Task: estimate the PET-OMAD-S (machine-learned potential) result for Si4GeSn3 (Cmm2).
Answer: elastic Debye temperature 290.1 K

Q: What does PBEsol give for NiCuAl (P3m1)?
A: The elastic Debye temperature is 425.4 K.

Task: estimate the LDA result for Al3BSb2As2 (Pmm2).
Answer: elastic Debye temperature 357.3 K

Task: estimate the PBE result for In2GaAlSb4 (Pmm2).
Answer: elastic Debye temperature 218.3 K

Q: What does MACE-MPA-0 (machine-learned potential) give for MnZn2S3 (I-4m2)?
A: The elastic Debye temperature is 295.1 K.

Q: What does PBEsol give for K3Mo2O7I (P63/mmc)?
A: The elastic Debye temperature is 190.0 K.

Task: estimate the PET-OMat-S (machine-learned potential) result for TaP (I41md).
Answer: elastic Debye temperature 427.4 K

Task: estimate the PBE result for wurtzite CdTe (optimized starting from the Cmc2_1 phase).
Answer: elastic Debye temperature 157.3 K
When CdTe (cubic, F-43m) is measured, the Debye temperature is 160 K.

Q: What does PBE give for CdZnGeO4 (Pmma)?
A: The elastic Debye temperature is 433.8 K.

Q: What does PBEsol give for pyrite-type SnO2?
A: The elastic Debye temperature is 557.8 K.
In the lab, SnO2 (P42/mnm) shows a Debye temperature of 570 K.

Q: What does SevenNet-l3i5 (machine-learned potential) give for zinc-blende ScN (F-43m)?
A: The elastic Debye temperature is 508.2 K.
Experimentally, ScN (Fm-3m) has a Debye temperature of 721 K.

Q: What does EAM (force field) give for TiAl3 (Pmm2)?
A: The elastic Debye temperature is 476.2 K.
In the lab, TiAl3 (I4/mmm) shows a Debye temperature of 681 K (single crystal, 295 K, from elastic constants, ultrasonic velocities).

Task: estimate the LDA result for SnSiGe2 (Pmm2).
Answer: elastic Debye temperature 344.9 K

Task: estimate the AM05 result for Ta2PSbS2 (Cm).
Answer: elastic Debye temperature 273.3 K

Task: estimate the PBE result for AuIn2 (P-3m1).
Answer: elastic Debye temperature 131.1 K
Experiment gives AuIn2 (CaF2 type, Fm-3m) a Debye temperature of 187 K (calorimetric, from 1.4-4.2 K heat capacity, low-temperature calorimetry).

Task: estimate the PBE result for CaSrHf2O6 (Pmm2).
Answer: elastic Debye temperature 397.0 K

Q: What does LDA give for marcasite-type RuP2?
A: The elastic Debye temperature is 657.9 K.

Task: estimate the SevenNet-l3i5 (machine-learned potential) result for SiPb (F-43m).
Answer: elastic Debye temperature 165.9 K

Task: estimate the r²SCAN+rVV10 result for open-framework Si (Si24) (remark: doubtful).
Answer: elastic Debye temperature 579.2 K
Experimentally, Si (Fd-3m) has a Debye temperature of 647 K (calorimetric, low-temperature limit, T to 0 K).

Q: What does PBE give for α-Ti (P63/mmc)?
A: The elastic Debye temperature is 406.6 K.
When it is measured, the Debye temperature is 420 K (α, calorimetric).

Q: What does SevenNet-l3i5 (machine-learned potential) give for In2Ga3AlSb6 (Cm)?
A: The elastic Debye temperature is 183.1 K.

Task: estimate the r2SCAN result for AgInTe2 (P-4m2).
Answer: elastic Debye temperature 161.1 K
Measurements on AgInTe2 (chalcopyrite, I-42d) find a Debye temperature of 156 K (calorimetric, 0 K value, low-temperature specific heat).

Task: estimate the MACE-MPA-0 (machine-learned potential) result for Al4P3N (Amm2).
Answer: elastic Debye temperature 535.5 K

Task: estimate the r2SCAN result for beta-Sn3N4.
Answer: elastic Debye temperature 335.6 K